Simulation summary

crystal	space group	expt.	functional	result
PtK2Te2	Immm	-	rev-vdW-DF2	formation energy -0.80 eV per atom
NaLiCO3	P1	-	DD-r2SCANH	excess of the least direct gap over the band gap by DD-r2SCANH 0.00 eV
Fe2NiO4	C2	Fe2NiO4 (spinel, Fd-3m): saturation moment per atom 0.329 μB (low temperature)	r2SCAN+U	net magnetic moment 0.23 μB per atom
KAl(SO4)2	P-3m1	-	TASK	theoretical excess of the least direct gap over the band gap in TASK 0.05 eV
MnBa2SbO6	I4/mmm	-	GGA-PBE	density 6.58 g/cm³; cohesive energy 5.03 eV/atom; states at Fermi level 0.02 per eV per atom
TiCoAs2O6	I-42d	-	r2SCAN+U	theoretical least direct gap 2.82 eV
Ta2GdGe2	I4/mmm	-	r²SCAN	largest atomic moment 7.12 μB; magnetisation 0.85 T; size of the spin polarisation at Fermi level 24 %; lead of parallel spins over the best other order 13 meV per magnetic atom
BaCo3O6	P63/m	-	r²SCAN	theoretical least direct gap 0.10 eV
Ni2CuZn	P4/mmm	-	r²SCAN	formation energy -0.10 eV per atom
layered perovskite Ta2SrK2O7	-	-	r2SCAN+rVV10	bulk modulus 117 GPa
ThGeTe	Pnma	-	r2SCAN+rVV10	volume 27.3 Å³ per atom
CsClO4	R3m	CsClO4 (F-43m): volume 21.01 Å³/atom (diffraction)	HSE	volume 20.2 Å³ per atom
melilite-type Be2LiNa2F7	-	volume 11.63 Å³/atom (diffraction)	HSE	volume 11.7 Å³ per atom
Mg2SiC2	Ibam	-	HSEsol	theoretical band gap 2.31 eV
Th2BiON	Cccm	-	r2SCANh	net magnetic moment 0.00 μB per atom
Ag2BaS2	P-3m1	-	r2SCAN+rVV10	bulk modulus 59 GPa